Computed values

PBE predicts that Y2Al5BN8 (space group P3m1) has an a of 3.241 Å, a c lattice constant of 20.84 Å, a ρ of 3.815 g/cc, an avg. NN distance rNN of 1.885 Å, a shortest center-to-vertex distance in the Y coordination polyhedron of 2.118 Å and a longest Y bond length in the first coordination shell of 2.346 Å. Experiment gives Cs2S3 (Cmc21) a = 7.712, b = 10.939, c = 8.111 Å (diffraction, on the paper's own axes). Experiment gives unstrained Cs2S3 (Cmc21) a density of 3.47 g/cm³. PBEsol predicts that dicesium trisulfide (space group Cmc2₁, no. 36) (-2% biaxial strain in the (010) plane) has an a of 7.412 Å, a cell parameter along the b axis of 11.20 Å, a c lattice constant of 7.776 Å, a ρ of 3.726 g/cc, an avg. NN distance rNN of 2.606 Å and a shortest center-to-vertex distance in the S coordination polyhedron of 2.090 Å. PBEsol predicts that Cu5NiSn2 (space group Pm) (-0.8% uniaxial strain along [001]) has an a of 4.695 Å, a cell parameter along the b axis of 4.293 Å, a c lattice constant of 5.360 Å, a ρ of 9.437 g/cc, an avg. NN distance rNN of 2.576 Å and a shortest center-to-vertex distance in the Cu coordination polyhedron of 2.543 Å. r²SCAN gives Ti₂ZrBa₃O₉ (space group Pmm2, no. 25) an a of 4.077 Å, a cell parameter along the b axis of 12.10 Å, a c lattice constant of 4.160 Å, a ρ of 6.011 g/cc, an avg. NN distance rNN of 2.124 Å and a shortest center-to-vertex distance in the O coordination polyhedron of 1.830 Å. When unstrained AlN (hexagonal, P63mc) is measured, the density is 3.26 g/cm³ (theoretical). PBE predicts that layered hexagonal aluminum nitride (space group P6₃/mmc, no. 194) (+1.2% uniaxial strain along [0001]) has an a of 3.303 Å, a c lattice constant of 4.238 Å, a ρ of 3.401 g/cc, an avg. NN distance rNN of 1.907 Å, a shortest center-to-vertex distance in the N coordination polyhedron of 1.907 Å and a longest N bond length in the first coordination shell of 2.119 Å. PBE predicts that VMnNiGe (space group F-43m) (at 16 GPa) has an a of 5.665 Å, a ρ of 8.665 g/cc, an avg. NN distance rNN of 2.453 Å and an average distance from the Ge site to its 8 nearest neighbors of 2.453 Å. PBE predicts that Ge3Si (space group P-4m2) has an a of 4.021 Å, a c lattice constant of 5.684 Å, a ρ of 4.445 g/cc and an avg. NN distance rNN of 2.452 Å. Experiment gives Li2ZrO3 (C2/c) a = 5.427, b = 9.031, c = 5.423 Å (powder X-ray diffraction, on the paper's own axes). Experiment gives unstrained Li2ZrO3 (C2/c) a density of 4150 kg/m³ (298 K, theoretical density). PBE gives monoclinic lithium zirconate (-0.5% biaxial strain in the (001) plane) an a of 5.427 Å, a cell parameter along the b axis of 9.030 Å, a c lattice constant of 5.454 Å, a ρ of 4.117 g/cc, an avg. NN distance rNN of 2.080 Å and a shortest center-to-vertex distance in the Li coordination polyhedron of 2.054 Å. PBEsol predicts that a nanosheet of Mo₂SeS₃ (+0.8% uniaxial strain along a shortest lattice vector) has an a of 6.387 Å, a cell parameter along the b axis of 10.96 Å, an avg. NN distance rNN of 2.409 Å, a vertical distance between the top and bottom atoms of 3.432 Å, a shortest center-to-vertex distance in the Se coordination polyhedron of 2.516 Å and a longest Se bond length in the first coordination shell of 2.520 Å. Experiment gives CuTi (amorphous) a density of 6.25 g/cm³. PBE gives CuTi (space group C2/m, no. 12) an a of 12.77 Å, a cell parameter along the b axis of 4.148 Å, a c lattice constant of 6.597 Å, a ρ of 6.143 g/cc, an avg. NN distance rNN of 2.527 Å and a conventional-cell β of 120.5 degrees. Experiment gives TlBiSe2 (R-3m) a = 4.24, c = 22.33 Å (rhombohedral). r²SCAN predicts that TlBiSe2 (space group R-3m) has an a of 4.278 Å, a c lattice constant of 22.83 Å, a ρ of 7.866 g/cc and an avg. NN distance rNN of 3.047 Å. PBEsol predicts that As₂Se (space group I4₁/amd, no. 141) has an a of 6.927 Å, a c lattice constant of 5.270 Å, a ρ of 6.009 g/cc and an avg. NN distance rNN of 2.628 Å.